Simulation summary

orthorhombic Zn(OH)F (zinc hydroxide fluoride) [Pmn21]
functional: r²SCAN+rVV10
volume per atom: 9 Å^3/atom
experiment: Zn(OH)F (Pnma): volume = 9.38 Å³/atom (diffraction)